BiSrKIBr in P4/nmm was studied in DFT-r2SCAN, where its minimum principal-axis plasma energy ħω_p,min equals 0.00 eV, its planar-surface α_s equals 50 %, its −ε_1/ε_2 at 1064 nm equals 6.52, its R(1064 nm) equals 68 % and its reflectivity difference ΔR between polarisations at λ = 1064 nm equals 77 points.
Ni3HgInS2 in R-3m was studied in DFT-PBEsol, where its room-temperature resistivity equals 19.8 μΩ-cm.
Within DFT-PBE, LaAuAl intermetallic in I4₁md is found to have a mean atomic volume of 25.2 Å³/atom.
Pd₂In₃ intermetallic in P-3m1 was studied in r2SCAN+rVV10, where its enthalpy of formation equals -0.56 eV per atom. Measurements on it find a formation enthalpy of -285 kJ/mol (300 K, high-temperature direct drop calorimetry).
HgZnBe2Te4 in I-4 was studied in r2SCAN+rVV10, where its mass density equals 6.25 g/cm^3, its energy above the convex hull of competing phases equals 15 meV/atom and its cohesive energy equals 2.92 eV per atom.
Zr₂GaGeTe₂ in P-4m2 was studied in r2SCAN+rVV10, where its mean atomic volume equals 21.5 Å³/atom.
the lanthanum iridium iodide La₂IrI in R-3m was studied in DFT (LDA), where its total magnetic moment per atom equals 0.00 μB per atom.
the potassium bismuth tungsten oxide K₅BiWO₄ in R-3m was studied in a learned potential, on a structure that the potential relaxed and DFT didn't, where its volume after relaxation with a machine-learning interatomic potential instead of DFT equals 25.81 Å³/atom, its MLIP formation energy (MLIP-relaxed structure, no DFT relaxation) equals -1.632 eV per atom and its ΔE_MLIP vs. competing phases (MLIP-relaxed, not DFT-relaxed) equals 23 meV/atom.